DFT results

* tetragonal Ba₂TiVO₆ (No. 123), +3% uniaxial deformation along [001]: DFT-r2SCAN a 3.928 angstrom, unit-cell edge length c 8.209 angstrom, ρ 6.156 g/cm³, average nearest-neighbor distance ⟨dNN⟩ 2.141 angstrom, shortest V–X distance (X in the first shell) 1.964 angstrom, first-shell V bond distance (max.) 2.038 angstrom
* orthorhombic Pt₃PdSi₄ (No. 26), -0.5% uniaxial deformation along [100]: DFT-PBEsol a 3.555 angstrom, unit-cell edge length b 11.93 angstrom, unit-cell edge length c 5.580 angstrom, ρ 11.28 g/cm³, average nearest-neighbor distance ⟨dNN⟩ 2.425 angstrom, shortest Pd–X distance (X in the first shell) 2.433 angstrom
* Ag3Cu3Sn2 (Pmm2), +1.5% biaxial strain in the (100) plane: DFT (LDA) a 4.383 angstrom, unit-cell edge length b 5.800 angstrom, unit-cell edge length c 4.963 angstrom, ρ 9.892 g/cm³, average nearest-neighbor distance ⟨dNN⟩ 2.700 angstrom, shortest Cu–X distance (X in the first shell) 2.651 angstrom
* gamma-yttrium pyrosilicate: DFT-PBEsol a 4.708 angstrom, unit-cell edge length b 10.82 angstrom, unit-cell edge length c 5.570 angstrom, ρ 4.073 g/cm³, average nearest-neighbor distance ⟨dNN⟩ 1.745 angstrom, β angle of the conventional unit cell 96.00 deg; vs measured: density 4.04 g/cm³ (γ, theoretical density)
* orthorhombic silicon diselenide (SiSe₂) (No. 72): PBE+D3(BJ) a 5.867 angstrom, unit-cell edge length b 9.458 angstrom, unit-cell edge length c 5.843 angstrom, ρ 3.811 g/cm³, average nearest-neighbor distance ⟨dNN⟩ 2.297 angstrom; vs measured: a = 5.998 Å (structure determination, on the paper's own axes), density 3.65 g/cm³
* tetragonal Mo₅Ge₃ (No. 140), (001) biaxial strain, ε = +1.6%: DFT-PBE a 10.05 angstrom, unit-cell edge length c 4.935 angstrom, ρ 9.296 g/cm³, average nearest-neighbor distance ⟨dNN⟩ 2.591 angstrom, shortest Ge–X distance (X in the first shell) 2.468 angstrom, first-shell Ge bond distance (max.) 2.817 angstrom; vs measured: unstrained Mo5Ge3 (W5Si3 type, I4/mcm): a = 9.837, c = 4.973 Å
* cubic VAg₃ (No. 221), +1% uniaxial deformation along [111]: DFT-PBE a 4.140 angstrom, ρ 8.763 g/cm³, average nearest-neighbor distance ⟨dNN⟩ 2.915 angstrom, shortest Ag–X distance (X in the first shell) 2.915 angstrom, first-shell Ag bond distance (max.) 2.940 angstrom, mean transverse strain ε_trans -0.281 %
* γ-titanium monohydride (No. 131): DFT-PBE a 2.949 angstrom, unit-cell edge length c 4.597 angstrom, ρ 4.061 g/cm³, average nearest-neighbor distance ⟨dNN⟩ 1.869 angstrom, shortest Ti–X distance (X in the first shell) 1.869 angstrom, first-shell Ti bond distance (max.) 1.869 angstrom
* trigonal NbMoN₂ (No. 164): DFT-PBEsol a 2.929 angstrom, unit-cell edge length c 10.90 angstrom, ρ 8.893 g/cm³, average nearest-neighbor distance ⟨dNN⟩ 2.160 angstrom, shortest Mo–X distance (X in the first shell) 2.142 angstrom, first-shell Mo bond distance (max.) 2.164 angstrom
* monoclinic NbMoAs₄ (No. 8), +1.2% uniaxial deformation along [010]: DFT-r2SCAN a 9.204 angstrom, unit-cell edge length b 3.417 angstrom, unit-cell edge length c 7.744 angstrom, ρ 7.636 g/cm³, average nearest-neighbor distance ⟨dNN⟩ 2.593 angstrom, shortest Nb–X distance (X in the first shell) 2.659 angstrom
* trigonal La₃Fe₅HfO₁₄ (No. 150): PBE+U a 8.343 angstrom, unit-cell edge length c 5.294 angstrom
* monoclinic Ga₂Al₅As₇ (No. 5): DFT-PBEsol a 12.72 angstrom, unit-cell edge length b 5.686 angstrom, unit-cell edge length c 8.992 angstrom, ρ 4.122 g/cm³, average nearest-neighbor distance ⟨dNN⟩ 2.461 angstrom, β angle of the conventional unit cell 98.13 deg
* hexagonal Co₃Au₃Sn₂ (No. 187), (0001) biaxial strain, ε = -1.5%: DFT-PBEsol a 5.708 angstrom, unit-cell edge length c 4.359 angstrom, ρ 13.57 g/cm³, average nearest-neighbor distance ⟨dNN⟩ 2.713 angstrom, shortest Sn–X distance (X in the first shell) 2.685 angstrom, first-shell Sn bond distance (max.) 2.855 angstrom
* In4AlPAs4 (Cm): DFT-r2SCAN a 14.02 angstrom, unit-cell edge length b 4.217 angstrom, unit-cell edge length c 10.36 angstrom, ρ 5.093 g/cm³, average nearest-neighbor distance ⟨dNN⟩ 2.547 angstrom, β angle of the conventional unit cell 119.5 deg
* tetragonal PVO₃ (No. 99), at p = 5 GPa: DFT-PBEsol a 3.730 angstrom, unit-cell edge length c 3.985 angstrom, ρ 3.891 g/cm³, average nearest-neighbor distance ⟨dNN⟩ 1.838 angstrom
* tetragonal ordered Sn₀.₅Ge₀.₅O (No. 129), (001) biaxial strain, ε = -1.5%: rev-vdW-DF2 a 3.673 angstrom, unit-cell edge length c 9.311 angstrom, ρ 5.904 g/cm³, average nearest-neighbor distance ⟨dNN⟩ 2.150 angstrom, shortest O–X distance (X in the first shell) 2.095 angstrom, first-shell O bond distance (max.) 2.204 angstrom
* orthorhombic LuNd₂Ni₃Si₆ (No. 65): DFT-PBE a 5.307 angstrom, unit-cell edge length b 19.55 angstrom, unit-cell edge length c 7.925 angstrom
* tetragonal Fe₂CoPd (No. 123): DFT-PBE a 2.744 angstrom, unit-cell edge length c 6.741 angstrom, ρ 9.063 g/cm³, average nearest-neighbor distance ⟨dNN⟩ 2.515 angstrom
* trigonal Al₂Cu (No. 164), (112̄0) biaxial strain, ε = +4.5%: DFT-PBEsol a 2.914 angstrom, unit-cell edge length c 6.440 angstrom, ρ 4.304 g/cm³, average nearest-neighbor distance ⟨dNN⟩ 2.597 angstrom, shortest Cu–X distance (X in the first shell) 2.597 angstrom, first-shell Cu bond distance (max.) 2.914 angstrom; vs measured: unstrained Al2Cu (θ, I4/mcm): density 4.36 g/cm³
* orthorhombic ordered Hf₀.₅Ti₀.₅O₂ (No. 47), -3.6% uniaxial deformation along [100]: DFT-r2SCAN a 2.987 angstrom, unit-cell edge length b 6.726 angstrom, unit-cell edge length c 6.764 angstrom, ρ 7.097 g/cm³, average nearest-neighbor distance ⟨dNN⟩ 1.987 angstrom, shortest Ti–X distance (X in the first shell) 1.956 angstrom; vs measured: unstrained Hf0.5Ti0.5O2 (Pbcn): density 7.21 g/cm³
* CoPtCu (P3m1), -1.6% biaxial strain in the (0001) plane: DFT-PBEsol a 2.597 angstrom, unit-cell edge length c 6.369 angstrom, ρ 14.18 g/cm³, average nearest-neighbor distance ⟨dNN⟩ 2.528 angstrom, shortest Pt–X distance (X in the first shell) 2.597 angstrom, first-shell Pt bond distance (max.) 2.687 angstrom
* Ca2AlTaO6 (I4/m), at 4 GPa: DFT (LDA) a 5.263 angstrom, unit-cell edge length c 7.632 angstrom, ρ 6.034 g/cm³, average nearest-neighbor distance ⟨dNN⟩ 1.977 angstrom, shortest O–X distance (X in the first shell) 1.861 angstrom, first-shell O bond distance (max.) 1.957 angstrom
* cubic WCo₂Al (No. 225), FM: DFT-PBEsol a 5.826 angstrom, ρ 11.04 g/cm³, average nearest-neighbor distance ⟨dNN⟩ 2.523 angstrom
* AuAg9In2 (P4/mmm): DFT-PBEsol a 4.141 angstrom, unit-cell edge length c 12.16 angstrom, ρ 11.13 g/cm³, average nearest-neighbor distance ⟨dNN⟩ 2.883 angstrom, shortest Au–X distance (X in the first shell) 2.857 angstrom, first-shell Au bond distance (max.) 2.928 angstrom